DFT results

Compound	Space group	Theory	Remark	Result	experiment
ZnTm₂S₄	Pnma	r²SCAN+rVV10	-	lattice constant a 13.243 Å; lattice constant b 7.714 Å; lattice constant c 6.236 Å	a = 13.308, b = 7.769, c = 6.285 Å (diffraction, on the paper's own axes)
Magnéli phase V₅O₉	P-1	SCAN	-	volume 10 Å³/atom	volume 9.99 Å³/atom (diffraction)
CoSb3	Im-3	HSE06	-	elastic constant C33 209 GPa; elastic constant C44 60.3 GPa; elastic constant C66 60.3 GPa	-
Ni₃La₄O₁₀	Cmce	optB88-vdW	-	formation energy -2.6 eV/atom	-
TlInP2Se6	P-1	BLYP	it relaxed far from the starting structure	volume 38 Å³/atom	volume 26.06 Å³/atom (175 K, diffraction)
LiN₃	C2/m	PBE	-	volume 11 Å³/atom	-
EuKPSe₄	P2₁/m	BEEF-vdW	-	volume 31 Å³/atom	volume 29.30 Å³/atom (173 K, diffraction)
Bi₅Ti₃Cs	P6/mmm	BEEF-vdW	-	elastic constant C33 16.5 GPa; elastic constant C44 8.8 GPa; elastic constant C66 21.4 GPa	-
chalcopyrite AlAgS₂	I-42d	AM05	-	lattice constant a 5.641 Å; lattice constant c 10.486 Å	a = 5.7, c = 10.26 Å (chalcopyrite, 298 K)
K2Hg(CN)4	Fd-3m	LDA	-	lattice constant a 12.434 Å	a = 12.79 Å (H1_1 (spinel type), diffraction)
anti-ReO3 Cu₃N	-	r2SCAN	-	highest phonon at Γ with LO-TO splitting 677 cm⁻¹; LO phonon at Γ 678 cm⁻¹	-
1T-TiSe₂	P-3m1	PBE0	-	isotropic shear modulus 14.0 GPa; isotropic Young's modulus 33.3 GPa; isotropic Poisson's ratio 0.188; elastic constant C11 115 GPa; elastic constant C12 23.2 GPa; elastic constant C13 0.9 GPa	C11 120 GPa (trigonal, single crystal, inelastic neutron scattering), C12 42 GPa (trigonal, single crystal, inelastic neutron scattering)